With DFT-PBEsol, we obtain for GaCoMnW (I4/mmm, No. 139) (remark: doubtful: the cell and its end members may not have kept one structure) an energy of mixing from WCo2Ga and WMn2Ga in the P4/mmm structure of 35.05 meV/atom. With DFT-r2SCAN, we obtain for Ga₂SiTe (I4̄2d, No. 122) (remark: without LO-TO splitting) a highest zone-center phonon frequency of 407 cm-1. Calculations on Se₂O (C2, No. 5) with optPBE-vdW (remark: doubtful: it relaxed to a cell whose proportions differ from the given one's by over 8%) yield a lowest optical phonon at the zone centre (negative if imaginary) of 115.0 cm⁻¹. With OFR2, we obtain for Pb₂TiHf₃ (Fmm2, No. 42) a calculated band gap of 0.0 eV. With DFT-PBEsol, we obtain for AgCuZrMg (F4̄3m, No. 216) a density of states within about 0.2 eV of the Fermi level of 0.480 states/eV per atom, a mean Fermi velocity of 4.677 10⁵ m/s, a shear modulus (Hill average) of 42.21 GPa, a Young's modulus (Hill average) of 111.9 GPa, an elastic constant C11 of 139.9 GPa and an elastic constant C12 of 90.59 GPa. With r2SCAN+D3(BJ), we obtain for Pt₂SnS₆ (C2/m, No. 12) (remark: without LO-TO splitting) a highest zone-center phonon frequency of 357 cm-1. Calculations on YBiO2S (P3m1) with DFT-PBEsol (remark: without LO-TO splitting) yield a highest zone-center phonon frequency of 439 cm-1. With DFT-r2SCAN, we obtain for CuMgKSe₂ (P2/c, No. 13) (at a pressure of 6 GPa) a mean electronic relative permittivity of 5.201 and a long-wavelength refractive index (mean over directions) of 2.281. Calculations on MgCsRbCl₄ (I4mm, No. 107) with DD-r2SCANH yield a calculated band gap of 8.4 eV. Calculations on rock-salt GaN (Fm3̄m, No. 225) (+2% [001] uniaxial strain, lateral dimensions fixed) with DFT-r2SCAN yield an energy relative to the unstrained cell of 4.066 meV/atom and a uniaxial stress, positive in tension of 6.712 GPa. Calculations on Ga₄TeSe₃ (Pm, No. 6) with rVV10 yield a bulk modulus of 29 GPa. With vdW-DF2, we obtain for PtMo₂Ti₂ (I4/mmm, No. 139) a density of states within about 0.2 eV of the Fermi level of 0.631 states/eV per atom. Calculations on Ga₃AlP₄ (P3m1, No. 156) with DFT-r2SCAN (remark: without LO-TO splitting) yield a highest zone-center phonon frequency of 451 cm-1. Calculations on Zn₃HgCd₃Te₇ (R3m, No. 160) with DFT-HSE06 yield a calculated band gap of 1.1 eV. With DFT-PBEsol, we obtain for Ga₇P₃Bi₃Sb (R3m, No. 160) a formation energy of -0.1 eV/atom. Calculations on Ni5SbTe2 (I4/mmm) with SG4 yield a calculated band gap of 0.0 eV. Calculations on AlGa₄AsSb₄ (R3m, No. 160) with PET-OMAD-S (machine-learned potential) yield a bulk modulus of 51 GPa. With DFT-PBEsol, we obtain for La₂CN₂O₂ (P3̄m1, No. 164) a volume of 16 Å³/atom. With DFT-r2SCAN, we obtain for Pb5C4Ge (I-4m2) (+0.5% biaxial strain in the (001) plane) a lattice constant a of 3.863 Å, a lattice constant c of 28.51 Å, a density of 9.029 g/cm³, a mean distance to the nearest neighbour of 2.364 Å, a shortest distance from C to its first shell of neighbours of 2.320 Å and a longest distance from C to its first shell of neighbours of 2.345 Å. Calculations on FeTi₄ (I4/m, No. 87) (at a pressure of 6 GPa) with DFT-r2SCAN (remark: without LO-TO splitting) yield a highest zone-center phonon frequency of 300 cm-1. Calculations on ZnMgO₂ (P4/nmm, No. 129) (at a pressure of 3 GPa) with DFT-PBEsol yield a lowest optical phonon at the zone centre (negative if imaginary) of 123.8 cm⁻¹, a mean lattice thermal conductivity at 300 K of 15.83 W/(m K), a lattice thermal conductivity across the c axis at 300 K of 17.66 W/(m K), a lattice thermal conductivity along the c axis at 300 K of 12.16 W/(m K) and a mean lattice thermal conductivity at 300 K with a single isotope of each element of 16.16 W/(m K). With SevenNet-l3i5 (machine-learned potential), we obtain for K₂PBr₅ (I4mm, No. 107) a formation energy of -1.1 eV/atom. Calculations on baddeleyite-type NbNO (under biaxial strain of +1.5% in the (010) plane) with AM05 yield a calculated smallest direct gap of 1.920 eV. Experimentally, NbNO (P21/c) has a band gap of 2.1 eV (film). Calculations on HgCd₂STe₂ (I4̄m2, No. 119) with rSCAN yield a volume of 32 Å³/atom.